Computed values

Crystal	Symmetry	System	Theory	Remark	Result	experiment
LaIrGe3	I4mm	+2% biaxial strain in the (001) plane	r²SCAN	-	perpendicular strain ε⊥ along the (001) normal -1.679 %	-
AlSb	F-43m	-	LDA (VWN)	-	theoretical Eg 1.1 eV	band gap 1.6 eV (sphalerite, 298 K)
hafnium(IV) oxide (HfO2)	P4_2/nmc, #137	biaxial ε∥ = -2%, (001) plane	HSE06@PBE	-	theoretical Eg 6.5 eV	HfO2 (phase not stated): band gap 6.0 eV (gate dielectric)
BaH2	Pnma	-2.4% uniaxial strain along [100]	CHGNet 0.3.0+D3(BJ) (machine-learned potential)	-	total energy per atom referenced to zero strain 0.727 meV per atom; uniaxial stress (+ tensile, − compressive) -0.486 GPa	-
full-Heusler VFe2Al	-	-	r²SCAN	-	G_Hill 162.9 GPa; Young's modulus (Voigt–Reuss–Hill average) 398.5 GPa; elastic stiffness c11 461.7 GPa; elastic stiffness c12 128.5 GPa; elastic stiffness c44 160.6 GPa	-
CsN3	P4/mmm	-	r²SCAN	-	theoretical Eg^dir 4.365 eV	-
MoSSe	P-6m2, #187	-	DFT-LDA	doubtful	electron effective mass m* 0.64 m0	-
NaCl-type tin monoarsenide	-	+1.2% shear, axes [110] and [001]	GGA-PBEsol	-	average nearest-neighbor distance 2.859 Å; d_min(As–first shell) 2.859 Å; longest As bond length in the first coordination shell 2.859 Å	-
HfV3O8	Immm	-	GGA-PBE	-	ΔHf -2.6 eV per atom	-
ordered Sn0.1Ge0.9	Imm2, #44	pressure: 6 GPa	GGA-PBEsol	-	longest Sn bond length in the first coordination shell 2.565 Å; relative change in volume ΔV/V0 -7.480 %	-
CsCl-type ScRu	-	-1.2% axial strain in the [001] direction	MACE-MPA-0 (machine-learned potential)	-	total energy per atom referenced to zero strain 1.693 meV per atom; uniaxial stress (+ tensile, − compressive) -2.726 GPa	-
YIn2N3	Immm, #71	-	PET-OMat-S (machine-learned potential)	-	mean atomic volume 14 Å3/atom	-
Mg2ZnO3	P-3m1, #164	+3% axial strain in the [0001] direction	GW (G₀W₀@PBE)	-	theoretical Eg^dir 4.646 eV	-
zinc blende gallium monoarsenide	F-43m, #216	-	TPSS	-	theoretical Eg^dir 0.434 eV	band gap 1.42 eV (sphalerite, 298 K)
ScGaAl2O6	R3, #146	-	rSCAN	doubtful: it includes the strain energy of another functional's geometry	ΔHf -3.1 eV per atom	-
3C-metallic silver	-	-	optB86b-vdW	-	density of states within about 0.2 eV of the Fermi energy 0.267 states/eV per atom; average Fermi velocity 14.16 10⁵ m/s; G_Hill 32.09 GPa; Young's modulus (Voigt–Reuss–Hill average) 87.56 GPa; elastic stiffness c11 130.0 GPa; elastic stiffness c12 96.19 GPa	shear modulus 27 GPa, Young's modulus 83 GPa (polycrystal, annealed, commercial purity), C11 124 GPa (single crystal, 300 K), C12 93.4 GPa (fcc, 298 K)
Ba2LaSbO6	R-3, #148	(0001)-plane biaxial strain: +2%, cell clamped out of plane	PET-OMat-S (machine-learned potential)	-	lowest zone-center optical phonon frequency (negative if imaginary) 53.90 1/cm	-
MnCoNi	P3m1, #156	biaxial ε∥ = +1.5%, (0001) plane	GGA-PBEsol	doubtful	net spin moment 0.4 Bohr magnetons per atom	-
ordered Mg0.5Zn0.5Te	P3m1, #156	biaxial ε∥ = +1.5%, (11-20) plane	revPBE	-	mean atomic volume 33 Å3/atom	-
LaCa	P4/mmm, #123	-	GGA-PBEsol	-	mean atomic volume 37 Å3/atom	-
ordered In0.25Ga0.25Al0.5P	Pm, #6	-1.5% axial strain in the [010] direction	HSE06@PBE	-	theoretical Eg^dir 2.293 eV	-
ordered Mg0.25Zn0.75O	R3m, #160	-1% axial strain in the [1-100] direction	GGA-PBEsol	-	mean atomic volume 12 Å3/atom	-
NaAg2PS4	I-42m	-2.4% uniaxial strain along [001]	DFT-LDA	-	theoretical Eg 1.4 eV	-
Ba3ZrTiSnO9	Amm2	-	GGA-PBE	-	ΔHf -2.9 eV per atom	-
CaLaCr3O7	P21	-	r²SCAN	-	net spin moment 0.2 Bohr magnetons per atom	-
In	Pm-3m	-	r²SCAN	-	mean atomic volume 28 Å3/atom	In (I4/mmm): volume 25.49 Å³/atom (diffraction)
GdRh5	P6/mmm, #191	fixed GdCo5 cell	WC	-	density of states within about 0.2 eV of the Fermi energy 0.877 states/eV per atom; spin polarisation in the vicinity of the Fermi level 3.18 %	-
HfZrGe2O8	I-4m2	-	DFT-LDA	-	mean atomic volume 12 Å3/atom	-
sodium metaniobate (NaNbO3)	R3c, #161	-	MACE-MPA-0 (machine-learned potential)	-	mean atomic volume 13 Å3/atom	volume 11.93 Å³/atom (84 K, diffraction)
CdZn4S4Te	R3m	+2% biaxial strain in the (0001) plane	PET-OMAD-S (machine-learned potential)	-	total energy per atom referenced to zero strain 6.499 meV per atom; mean biaxial stress (tension positive) 2.322 GPa	-
PtCoO2	R-3m, #166	biaxial ε∥ = -1.5%, (0001) plane	GGA-PBE	-	perpendicular strain ε⊥ along the (0001) normal 0.773 %	-
GST225 (Ge2Sb2Te5)	Cm, #8	+3% axial strain in the [001] direction	GGA-PBE	doubtful: the gap is so narrow that the bands may be crossed or inverted	theoretical Eg 0.1 eV	unstrained Ge2Sb2Te5 (amorphous): optical gap 0.7 eV (approximate)